r2SCAN meta-GGA predicts that VWN2 (Imm2) has a unit-cell parameter a of 2.813 Å, a b-axis length of 5.491 Å and a lattice parameter c of 4.851 Å. DFT (PBEsol) predicts that orthorhombic HfZr3C4 (Cmmm, no. 65) (-2.4% biaxial strain in the (110) plane) has a unit-cell parameter a of 6.423 Å, a b-axis length of 6.674 Å and a lattice parameter c of 4.542 Å. DFT (PBEsol) predicts that body-centered tetragonal ZnO has a unit-cell parameter a of 5.528 Å and a lattice parameter c of 3.248 Å. DFT (PBEsol) predicts that In substituting for Si (site 4 of 4) in Ir2PtPdSi4 (Pm) (6.25% In) has a unit-cell parameter a of 5.470 Å, a b-axis length of 3.499 Å, a lattice parameter c of 6.123 Å, an avg. dopant–NN distance (8 neighbors) of 2.698 Å and a relative change in mean atomic volume of 1.783 %. DFT (PBEsol) predicts that a germanium substitutional on phosphorus (Ge_P) (site 3 of 3) in alpha-Zn3P2 (1 out of 16) has a unit-cell parameter a of 7.967 Å, a lattice parameter c of 11.31 Å, an avg. dopant–NN distance (6 neighbors) of 2.470 Å and a relative change in mean atomic volume of 0.315 %. DFT (PBEsol) gives In substituting for Sn (site 2 of 2) in Sn3GeO8 (P2/m) (1 in 6) a unit-cell parameter a of 4.691 Å, a b-axis length of 3.156 Å, a lattice parameter c of 9.467 Å, an avg. dopant–NN distance (6 neighbors) of 2.130 Å and a relative change in mean atomic volume of 1.575 %. DFT (PBEsol) predicts that a germanium substitutional on phosphorus (Ge_P) in monoclinic Al3PSb2 (Cm, no. 8) (1 out of 5) has a unit-cell parameter a of 7.285 Å, a b-axis length of 12.62 Å, a lattice parameter c of 4.172 Å, an avg. dopant–NN distance (4 neighbors) of 2.452 Å and a relative change in mean atomic volume of 0.853 %. In experiments on CsGaS2 (C2/c), a = 10.622, b = 10.616, c = 16.17 Å (powder, X-ray diffraction, on the paper's own axes). DFT (PBE) gives CsGaS2-mC16 a unit-cell parameter a of 7.741 Å, a b-axis length of 12.40 Å, a lattice parameter c of 6.008 Å, a mass density of 3.332 g cm⁻³, an avg. NN distance rNN of 2.676 Å and a conventional-cell β of 112.9 °. Experiment gives NbNi3 (Pmmn) a = 4.26, b = 5.116, c = 4.565 Å (diffraction, on the paper's own axes). DFT (PBEsol) gives NbNi3 (Pmmn) a unit-cell parameter a of 4.195 Å, a b-axis length of 5.046 Å, a lattice parameter c of 4.495 Å, a mass density of 9.388 g cm⁻³, an avg. NN distance rNN of 2.498 Å and a smallest interatomic separation of 2.488 Å. DFT (PBE) predicts that trigonal TiMoN2 (P3m1, no. 156) has a unit-cell parameter a of 2.873 Å and a lattice parameter c of 11.11 Å. DFT (PBEsol) predicts that orthorhombic ThSb2 (Cmme, no. 67) (+1.5% biaxial strain in the (110) plane) has a unit-cell parameter a of 6.130 Å, a b-axis length of 6.267 Å and a lattice parameter c of 9.134 Å. PBE+D3(BJ) gives monoclinic SnPtS2Se2 (P2/m, no. 10) a unit-cell parameter a of 5.424 Å, a b-axis length of 3.734 Å, a lattice parameter c of 6.403 Å, a mass density of 6.862 g cm⁻³, an avg. NN distance rNN of 2.478 Å and a conventional-cell β of 91.06 °.